Simulation summary

Calculations on fcc Rh(110) with one adsorbed N atom per cell (123 Å² surface cell) with r2SCAN + Boltzmann transport (remark: this method missed its lab check) yield a diffuse scattering fraction 1 - p (0 for specular scattering) of 0.593, a one surface's contribution to (ρ − ρ0)d in a thick film, averaged over all current directions of 3.54 μΩ cm nm, a (ρ − ρ_bulk)·d per surface of a thick film, current parallel to [1-10] of 2.90 μΩ cm nm, a (ρ − ρ_bulk)·d per surface of a thick film, current parallel to [001] of 4.18 μΩ cm nm, a diffuse electron scattering cross section per defect of 10.4 Å² and an increase in ρt over the clean surface, normalized to 1 defect per nm² of 0.62 μΩ cm nm.
With r²SCAN, we obtain for Pt replacing Ag at the peak of the γ-surface path for a 1/6[11-2] displacement on (111) in cubic elemental silver (Fm-3m) a net atomic charge of Pt from Bader analysis, site nearest the fault plane of -0.53 e, a d_min(Pt–X) at the site nearest the fault plane, X = any neighboring atom of 2.816 Å, a Bader charge of Pt far from the fault of -0.53 e, a nearest-neighbor distance of Pt far from the fault of 2.88 Å and a relaxation volume far from the fault of -3.0 Å3.
Calculations on an O atom (bonded to 2 In and 2 Ga at 1.86 to 2.19 Å) in amorphous InGaZnO4 with a low mass density of 4.75 g cm⁻³ (melt-quench model no. 5, without defects) with r²SCAN (remark: such values missed their lab check; a learned potential made the glass; the sign means little, as η is near 1) yield a ¹⁷O quadrupole coupling constant (C_Q) of -2.32 MHz and a quadrupolar asymmetry of 0.92.
Calculations on a Fe_Ti center in rutile titania (charge +1, spin 3/2, about C2v symmetry, nucleus: Ti with 6 O at 1.92 to 2.02 Å, 2.94 Å from the atom with the most spin, mean of 2 alike) with DD-PBE0 on HSE06 geometries (remark: this charge is never the stable one; the ground state is unsure) yield a spin-up minus spin-down electron count in the atom's Voronoi cell of 0.001 electrons.
With r²SCAN, we obtain for an O atom (bonded to 1 In and 2 Ga; 2.34 Å from the defect) at interstitial H (charge -1; as H on metal; nearest metals In at 1.8 Å, Ga at 1.9 Å, Ga at 3.2 Å, In at 3.3 Å and Ga at 3.7 Å) in amorphous In-Ga oxide (In:Ga = 1:2) (remark: such values missed their lab check; a learned potential made the glass; usually not the lowest form at this charge; the sign means little, as η is near 1) a ¹⁷O quadrupole coupling constant (C_Q) of 4.82 MHz and a quadrupolar asymmetry of 0.98.
With HSE, we obtain for substitutional Nb on the W site in freestanding WSi2N4 monolayer a thermodynamically stable charge state with the Fermi level at mid-gap of -1 e, an upper limit of the stable charge-state range of 0.00 e and a most negative stable charge state of -1 e.
Calculations on the O2 interstitial in amorphous In-Ga oxide with a cation ratio of In:Ga = 3:1 (at a site beside a void where it rests at charge 0 as a triplet O2 molecule, with O bonded to In at 2.64 Å, and O bonded to In at 2.51 Å, In at 2.51 Å, Fermi level at the conduction band minimum, against O2 gas) with DD-PBE0 (remark: a learned potential made the glass; not checked against measurements, and a related check on crystals missed; without dispersion; one site in one model) yield a ΔEf (charge 0) of 1.63 eV.
Calculations on a Rh_Hf center in monoclinic hafnium dioxide (P21/c) (overall spin moment 1 μB when the defect charge is 0, 0 μB when it is -1) with r²SCAN (remark: such values missed their lab check) yield a luminescence band width at 0 K for capture of an electron by the defect with charge 0 of 0.50 eV.
With r²SCAN, we obtain for a Zn atom (neighbours O at 2.00, 2.00, 2.02 and 2.06 Å; H at 1.84 Å; nearest metal Zn at 2.85 Å; 1.84 Å from the defect) at interstitial H (charge 0; as H on metal; nearest metals Zn at 1.7 Å, Zn at 1.8 Å, Zn at 2.8 Å, Zn at 2.9 Å and In at 2.9 Å) in a-In-Zn-O (cation ratio In:Zn = 1:3) (remark: a learned potential made the glass; the structure isn't a minimum in HSE06; the isotropic part lacks core polarization; this form is never the stable one in HSE06) an isotropic value of the ⁶⁷Zn hyperfine A tensor of -23.1 MHz, a principal ⁶⁷Zn HFCC (smallest in magnitude) of -11.1 MHz, a ⁶⁷Zn HFC tensor principal value of intermediate magnitude of -26.2 MHz and a principal ⁶⁷Zn hyperfine coupling constant of largest magnitude of -31.9 MHz.
With rev-vdW-DF2, we obtain for F-covered Al3Ta(110) surface with Al termination (atomic F adlayer) (slab cell with a surface area of 1.4 nm²) (remark: the surface itself rearranges; may be far too high, as forms that rebuild the surface were set aside) a Φ at 15.1 adsorbates per nm² of 5.54 eV, a mean Bader partial charge summed over each adsorbate, at 15.1 adsorbates per square nanometer of -0.91 e, a Φ at 18.6 adsorbates per nm² of 5.12 eV, a mean Bader partial charge summed over each adsorbate, at 18.6 adsorbates per square nanometer of -0.91 e and a Φ at 20.1 adsorbates per nm² of 4.86 eV.
In experiments on La3Se4 (I-43d), a = 9.048 Å (diffraction). With r²SCAN, we obtain for cubic La3Se4 (I-43d) (remark: without dispersion, so weakly bound layers or chains may lie too far apart) a unit-cell parameter a of 9.107 Å.
Measurements on Al (α-Al, fcc, Fm-3m) find a work function of 4.28 eV. Calculations on the (1 1 2) cubic aluminum surface (Fm-3m) (miscut from (111), without reconstruction) with RPBE on rescaled PBEsol geometries (remark: not checked against measurements) yield an E_vac − EF of 4.09 eV.
Calculations on a self-supporting film (orientation (111), thickness 1.77 nm) of cubic ruthenium monosilicide (Pm-3m) (21 atomic layers thick, Si-terminated top and bottom, current in the [10-1] direction at 300 K) with r²SCAN (remark: not checked against measurements) yield a width-normalized ballistic conductance of 9.15 G₀/nm, a specific ballistic conductance Gb/A of 0.401 ×10¹⁵ S/m², a ratio of ballistic conductance per cross-sectional area to that of the bulk of 0.932 and an electrical conductivity normalized to the bulk value for the same constant relaxation time of 0.701.
Calculations on the H_O substitution in the TaN(001)/amorphous SiO2/TaN(001) sandwich containing 4.0 extra O per nm² (N = 8.0×10¹³ cm⁻², 2.6 Å from the electrode's outermost plane at interface 1, site with 1 Si and 1 Ta bonds) with GGA-PBEsol (remark: one site in one model; only its sign was checked against measurements) yield a shift in electron barrier height (positive if the EWF increases) of -0.19 eV.
Calculations on the reaction N-H* + Hf(NMe2)4 → N-Hf(NMe2)3* + HNMe2 (Hf(NMe2)4 = tetrakis(dimethylamido)hafnium) at a full inhibitor layer of hexafluoroacetylacetone (enol) (bound by Hhfac + NH2* → C5HO2F6* + NH3; 1.7 per nm²) on amorphous Si3N4, surface groups: 4.3 NH2/nm² + 4.3 NH/nm² (in-plane cell area 1.16 nm²) with r2SCAN+rVV10 (remark: one patch of a glass that a learned potential made; the slab has a lower form) yield a smallest of 4 reacting H–N interatomic distances at the saddle point of 1.02 Å, a longest of 4 reacting H–N distances in the TS geometry of 3.30 Å, a min of the two reacting Hf-N distances at the TS of 2.23 Å and a longer of the two reacting Hf-N distances at the TS of 2.68 Å.
With PBE0-D3(BJ)//ωB97X-D3(BJ), we obtain for the gas-phase dissociative electron attachment e⁻ + EtNH2 → C2H5⁻ + NH2 (parent molecule: ethylamine) (remark: not checked against measurements) a 0 K thermochemical threshold energy of 3.87 eV.
Calculations on the F_O–Va_O pair in monoclinic zirconium oxide (P21/c) (q = +1, 4-fold and 3-fold coordinated O sites, host O–Zr bond lengths 2.15–2.27 Å and 2.05–2.16 Å, respectively) with r²SCAN (remark: such values missed their lab check) yield an O 1s initial-state CLS (binding-energy scale, perfect-crystal reference) of one atom at a distance of 3.5 Å from the defect centre of 0.21 eV, an O 1s initial-state CLS (binding-energy scale, perfect-crystal reference) of one atom at a distance of 3.6 Å from the defect centre of 0.36 eV, an initial-state ΔEB(O 1s), defective minus perfect crystal, for a single atom 3.9 Å from the defect centre (lower signed value of 2 site types there) of 0.21 eV, an initial-state ΔEB(O 1s) w.r.t. perfect crystal (one atom at r = 3.9 Å from defect center, higher-valued of 2 site types at this r) of 0.30 eV and an O 1s initial-state CLS (binding-energy scale, perfect-crystal reference) of one atom at a distance of 4.6 Å from the defect centre of 0.37 eV.
With transition-state theory with Eckart tunneling on PBE0-D3(BJ)//ωB97X-D3(BJ), we obtain for the gas-phase silylation Ru(CH3)Cp(CO)2 + SiH4 → Ru(SiH3)Cp(CO)2 + CH4 (remark: not checked against measurements; part of the path wasn't followed, so the barrier may be higher) a log10 rate constant (cm3 molecule-1 s-1, 100 °C, high-P limit) of -32.7, a log10 rate constant (cm3 molecule-1 s-1, 200 °C, high-P limit) of -28.5, a log10 rate constant (cm3 molecule-1 s-1, 300 °C, high-P limit) of -25.7 and a log10 rate constant (cm3 molecule-1 s-1, 400 °C, high-P limit) of -23.7.
Calculations on a B_i center in orthorhombic titanium disilicide (Cmcm) with PBEsol + defect scattering theory (remark: not checked against measurements) yield an isotropic average of the dilute-limit defect resistivity per at.% of 11.5 μΩ cm per at.%.
Calculations on CHCCHCHCHC* dissociation into CCHCHCHC* and CH* on Cu(111) with rev-vdW-DF2 (remark: this method missed its lab check) yield an energy barrier for the surface reaction from the adsorbed initial state of 1.79 eV.
With r2SCAN+SOC, we obtain for orthorhombic YNiGe (Pnma) (r2SCAN cell and atomic positions, with c > a > b) a ρ₀λ product along a (constant mean free path approximation) of 20.5 ×10⁻¹⁶ Ω m², a product of bulk resistivity and electron mean free path for current along b, with constant mean free path of 11.0 ×10⁻¹⁶ Ω m², a ρλ along the c axis at constant λ of 22.4 ×10⁻¹⁶ Ω m² and a product of bulk resistivity and electron mean free path ρ0λ (constant λ, conductivity averaged over directions) of 16.2 ×10⁻¹⁶ Ω m².
With r²SCAN, we obtain for an O atom (bonded to 3 In and 1 Zn; 2.51 Å from the defect) at interstitial H (charge -1; as a hydroxyl; nearest metals In at 2.6 Å, In at 2.6 Å, Zn at 2.7 Å, In at 2.7 Å and In at 2.9 Å) in amorphous In-Zn oxide (In:Zn = 1:1) (remark: not checked against measurements; a learned potential made the glass; it may ionize in a larger cell; metals trap two of the electrons, and in HSE06 such forms are almost never as stable as charge +1; without the cell's charged background, about 0.2 eV higher per unit of positive charge; with the core hole its sign may differ) an initial-state O 1s binding energy relative to the average for oxygen in the defect-free film of -0.17 eV and an O 1s binding energy shift in the initial-state approximation, relative to the same atom without the defect of -0.10 eV.
Calculations on an In atom (neighbours O at 2.11, 2.11, 2.13 and 2.17 Å; H at 1.88 Å; nearest metal Ga at 3.06 Å; 1.88 Å from the defect) at an O vacancy holding one H (charge +1; as H on metal; the missing O was bonded to 2 In and 1 Ga; nearest metals In at 2.0 Å, In at 2.1 Å, Ga at 3.0 Å, In at 3.3 Å and Zn at 3.3 Å) in amorphous oxide with a metal composition of In:Ga:Zn = 1:2:1 with r²SCAN (remark: such values missed their lab check, which had only other elements; a learned potential made the glass) yield a quadrupole coupling constant C_Q of ¹¹⁵In of 168 MHz and a quadrupolar asymmetry of 0.63.
Calculations on gaseous Cu(dmap)Cl (dmap: 1-dimethylamino-2-propoxide) with ωB97M-V//ωB97X-D3(BJ) yield a multiplicity of the most stable spin state of 2.
With PBE0-D3(BJ), we obtain for the gas-phase reaction Ir(iPr-fmd)3 → Ir(iPr-fmd)2 + iPr-fmd (iPr-fmd: N,N'-diisopropylformamidinato) (remark: not checked against measurements) a BDE at 298 K of 277.5 kJ/mol and a reaction entropy at 298 K and 1 bar of 257 J/(mol K).
With LAK on r2SCAN geometries, we obtain for a Zn atom (neighbours O at 1.88, 1.98, 2.00 and 2.01 Å; nearest metal Ga at 2.92 Å; 2.54 Å from the defect) at an O vacancy holding two H (charge +1; as two H on metals; the missing O was bonded to 1 In and 3 Zn; nearest metals Zn at 1.8 Å, Zn at 1.9 Å, Zn at 2.1 Å, In at 2.6 Å and Ga at 3.2 Å) in amorphous oxide with a metal composition of In:Ga:Zn = 1:1:4 (remark: a learned potential made the glass; this form is never the stable one in HSE06) a s-projected atomic spin population (PAW sphere) of -0.002 electrons, a p component of the local spin magnetization in the PAW sphere of -0.002 electrons and a nd↑ − nd↓ in the atom's PAW sphere of 0.001 electrons.
With PBE0-D3(BJ)//ωB97X-D3(BJ), we obtain for ZrCl(NH2)2⁻ formation through loss of neutral NH2 in DEA to gaseous ZrCl(NH2)3 (remark: not checked against measurements) a 0 K thermochemical threshold energy of 3.78 eV.
Calculations on the gas-phase ion-pair formation e⁻ + HMe-amd → CH3NC(CH3)NH⁺ (rearranged) + CH3⁻ + e⁻ (parent molecule: N,N'-dimethylacetamidine) with ωB97M-V//ωB97X-D3(BJ) (remark: not checked against measurements) yield a 0 K thermochemical threshold energy of 9.61 eV.
With transition-state theory on r2SCAN+rVV10, we obtain for the reaction Ru(tmm)(CO)3 → C7H5O3Ru* + H* (by C-H scission; Ru(tmm)(CO)3 = tricarbonyl(trimethylenemethane)ruthenium) at a full inhibitor layer of butanethiol (bound by BuSH → C4H9* + S* + ½ H2; 2.7 per nm²) on W(110) (clean surface) (surface cell area 1.48 nm², p = 10 Pa) (remark: not checked against measurements; an unconfirmed saddle; the inhibitors move aside, over an unknown barrier; with estimated vibrations) an Arrhenius activation energy for reaction from the adsorbed state (250 °C) of 0.83 eV, a log10 of the pre-exponential factor for the reaction from the adsorbed state in s⁻¹ at 250 °C of 10.3, a log10 of the rate constant from the adsorbed state in s⁻¹ at 250 °C of 2.4, a log10 of the reverse rate constant in s⁻¹ at 250 °C of 5.0 and a log10 of the reactive sticking coefficient at 250 °C of -10.5.
Calculations on As on F's site in α-AlF3 (R-3c) with r²SCAN yield an unpaired electron count at charge +4 of 0.0, an unpaired electron count at charge +3 of 1, an unpaired electron count at charge +2 of 0.0, an unpaired electron count at charge +1 of 1, an unpaired electron count at charge 0 of 0.0 and an unpaired electron count at charge -1 of 1.
With r2SCAN-D4/SMD//B3LYP-D4, we obtain for the aqueous cleavage of the Si-O bond of Si(OH)3-OAl(OH)2(H2O) (a cluster model of a silicate of Al) by water (helped by H3PO4) (3 further explicit waters, etchant at 1 mol/L, associative path) (remark: this method missed its lab check; the change with temperature is unreliable; the metal has fewer neighbors than in many solids, so may react far more easily than its film; the metal may hold too few waters; forms with a further bridge, which can be much lower, were left out) a per-bond log10 TST rate (rate in s⁻¹) for 1 M etchant at T = 80 °C of 1.4 and a per-bond log10 TST rate (rate in s⁻¹) for 1 M etchant at T = 160 °C of 3.5.
With LAK on r2SCAN geometries, we obtain for an In atom (bonded to 5 O; 2.80 Å from the defect) at interstitial H (charge +1; as a hydroxyl; nearest metals In at 2.7 Å, In at 2.7 Å, In at 2.8 Å, In at 2.8 Å and In at 2.9 Å) in amorphous In-Ga-Zn oxide (In:Ga:Zn = 10:1:1) (remark: such values missed their lab check, which had only other elements; a learned potential made the glass) a quadrupole coupling constant C_Q of ¹¹⁵In of -213 MHz.